DFT results

* hexagonal gallium(III) sulfide (P61): DFT-r2SCAN atomic volume 22.0 Å³/atom [measured: Ga2S3 (Cc): volume 21.34 Å³/atom (294 K, diffraction)]
* YSc4AlN6 (P-3m1): DFT-r2SCAN calculated energy band gap 0.43 eV
* D022 VPd3 (I4/mmm): r²SCAN+rVV10 net magnetic moment μ 0.31 μB/atom
* ordered Nb2In0.5Ga0.5 (C2/m): MACE-MPA-0 (machine-learned potential) formation energy -0.09 eV/atom
* ordered ZnS0.4Te0.6 (Imm2): DFT-HSE06 density 5.123 g/cm³, average nearest-neighbor distance ⟨d_NN⟩ 2.467 Å, unit-cell edge length a 4.145 Å, cell length b 20.84 Å, c 5.808 Å, Zn–neighbour distance averaged over the 4 closest atoms 2.542 Å
* Rb2PdSe2 (Immm): DFT-PBEsol (remark: doubtful) mean electronic dielectric constant ε_∞ 6.459, polarization-averaged long-wavelength refractive index 2.541
* L10 PtMn, +1.5% biaxial strain in the (110) plane: DFT-PBEsol net magnetic moment μ 0.00 μB/atom
* Lu2PdAg (P4/mmm), on the lattice of Sc2PdAg: DFT-r2SCAN (remark: without LO-TO splitting) highest Γ-point phonon frequency 150 1/cm
* Cu3Au-type NbIr3, +1% uniaxial strain along [111]: PBEsol+DMFT maximum long-time d-shell magnetic moment in the paramagnetic phase 0.035 μ_B, largest unscreened (instantaneous) d-shell local moment 1.692 μ_B, quasiparticle mass enhancement 1.011
* copper germanium selenide (Cu2GeSe3) (P31m): DFT (LDA) formation energy -0.16 eV/atom [measured: Cu2GeSe3 (Cc): formation enthalpy -173.9 kJ/mol, or -0.3004 eV/atom (powder, 298 K, EMF with a solid Cu+ electrolyte)]
* magnesium tungstate (MgWO4) (I41/a): DFT-PBEsol atomic volume 10.8 Å³/atom [measured: MgWO4 (P2/c): volume 11.00 Å³/atom (diffraction)]
* V3Cr7W2 (Immm): SevenNet-0 (machine-learned potential) maximum zone-centre phonon frequency ω_max of the modelled cell 243.2 1/cm, enthalpy of mixing ΔH_mix from the Fm-3m end members VW3 and VCr3 -69.79 meV per atom
* MnRh2Al (Fm-3m): DFT-PBEsol (remark: without LO-TO splitting) highest Γ-point phonon frequency 308 1/cm
* MgAl2Se4 (I-42m): DFT-HSE06 calculated energy band gap 3.07 eV
* Ba2SrIn3Sn3H3 (R3): PET-OMat-S (machine-learned potential) formation energy -0.43 eV/atom
* Ga5AlP4Sb2 (Pmm2), +1.5% biaxial strain in the (001) plane: DFT-r2SCAN lowest ω_opt(Γ) (< 0 if imaginary) 55.28 1/cm